DFT results

SnPtO<sub>4</sub> (space group #109) by SevenNet-l3i5 (machine-learned potential) → lowest optical phonon at the zone centre (negative if imaginary) 40.59 cm⁻¹
Sc<sub>2</sub>AgGa (space group #225) by r²SCAN (remark: without LO-TO splitting) → highest zone-center phonon 215 cm-1
NbAlCo<sub>4</sub> (space group #216) by r²SCAN+rVV10 → formation energy -0.08 eV/atom
hawleyite (cadmium sulfide), (110)-plane biaxial strain: -0.5% by HSE → computed smallest direct gap 1.895 eV [measured: unstrained CdS (zincblende, F-43m): band gap = 2.4 eV (300 K, direct)]
Fe<sub>4</sub>Zn<sub>3</sub>GaAl<sub>4</sub> (space group #44) by GGA-PBEsol → mean distance from Zn to its 14 nearest neighbours 2.720 Å
Ti<sub>2</sub>Nb<sub>4</sub>Ni<sub>5</sub>Ru (space group #107) by r²SCAN (remark: doubtful: the cell and its end members may not have kept one structure) → energy of mixing from TiNb2Ru3 and TiNb2Ni3 in the P4/mmm structure -4.649 meV/atom
RbKMgGeO4 (space group I-4) by r²SCAN → electron effective mass 0.41 m_e
K<sub>4</sub>Na<sub>2</sub>PAs (space group #187) by RPA@r²SCAN → formation energy -0.45 eV/atom
Mg<sub>4</sub>BiPN<sub>6</sub> (space group #8) by HSE → computed smallest direct gap 2.854 eV
half-Heusler HfIrSb by HSE → computed smallest direct gap 1.722 eV
Cu2ZnCl4 (space group P-42m) by r²SCAN → electron effective mass 0.36 m_e
Sc<sub>4</sub>Nb<sub>4</sub>SnGe<sub>3</sub> (space group #107) by GGA-PBEsol → density of states within about 0.4 eV of the Fermi level 0.779 states/eV per atom, highest zone-centre vibration of the computed cell 267.1 cm⁻¹
Hg<sub>4</sub>SiGe<sub>3</sub> (space group #160) by HSE (remark: without LO-TO splitting) → highest zone-center phonon 430 cm-1
Ir<sub>5</sub>Rh (space group #123) by r²SCAN → volume 14.1 Å³/atom
La2NiP2 (space group I4/mmm), -1.5% biaxial strain in the (100) plane by r²SCAN → density of states within about 0.2 eV of the Fermi level 0.261 states/eV per atom, energy relative to the unstrained cell 4.558 meV/atom, mean in-plane stress, positive in tension -1.984 GPa
CsRbLi4BiSb (space group Pmm2), at 2 GPa by HSE → lowest optical phonon at the zone centre (negative if imaginary) 42.87 cm⁻¹
BaSr<sub>2</sub>O<sub>3</sub> (space group #63) by MACE-MPA-0 (machine-learned potential) → bulk modulus 70 GPa
beta-Y<sub>2</sub>NCl<sub>3</sub> by r²SCAN → mean electronic relative permittivity 3.705, long-wavelength refractive index (mean over directions) 1.925
CsCdBi (space group #129) by PET-MAD-S 1.6 (machine-learned potential) → elastic constant C44 6.76 GPa, Poisson's ratio (Hill average) 0.254, longitudinal speed of sound in a polycrystal 2.089 km/s, transverse speed of sound in a polycrystal 1.200 km/s, elastic Debye temperature 117.0 K
Zn<sub>2</sub>SnSiAs<sub>2</sub>P<sub>2</sub> (space group #1) by HSE → volume 22.2 Å³/atom
Ru4Zn3NiP4 (space group P-43m) by GGA-PBEsol → computed band gap 0.00 eV
Cd<sub>2</sub>GeSe<sub>4</sub> (space group #82) by HSE → volume 27.4 Å³/atom
Pd<sub>4</sub>Te (space group #114) by r²SCAN → density 10.71 g/cm³, mean distance to the nearest neighbour 2.596 Å, lattice constant a 5.453 Å, lattice constant c 5.773 Å, mean distance from Te to its 8 nearest neighbours 2.600 Å [measured: Pd4Te (primitive cubic): density = 11.4 g/cm³ (pycnometry)]
corundum-type V2O3 (space group R-3c), +1.6% uniaxial strain along [0001] by r²SCAN → magnetic moment 0.80 μB/atom
AgGa<sub>3</sub> (space group #123) by r²SCAN → density of states within about 0.2 eV of the Fermi level 0.362 states/eV per atom, mean Fermi velocity 13.35 10⁵ m/s
mercury(II) molybdate (space group #15), uniaxially strained by +1.6% along [100] by PET-OMat-S (machine-learned potential) → volume 14.7 Å³/atom [measured: unstrained HgMoO4 (C2/c): volume = 13.58 Å³/atom (diffraction)]
InPS<sub>3</sub> (space group #36) by rVV10 → hole mass (harmonic mean over directions) 0.692 m_e
Hf<sub>2</sub>AuNi (space group #38) by SevenNet-0 (machine-learned potential) → volume 18.2 Å³/atom
ScCuAl2 (space group P4/mmm) by r²SCAN → lattice constant a 3.997 Å, lattice constant c 4.038 Å, density 4.181 g/cm³, mean distance to the nearest neighbour 2.827 Å
Li2GaBS4 (space group I-4) by PBEsol+D3(BJ) → hole mass (harmonic mean over directions) 0.548 m_e
Ga<sub>4</sub>PAsSb<sub>2</sub> (space group #160) by HISS → volume 24.7 Å³/atom
Al<sub>2</sub>S<sub>2</sub>Se (space group #44) by GGA-PBEsol → electron effective mass 0.38 m_e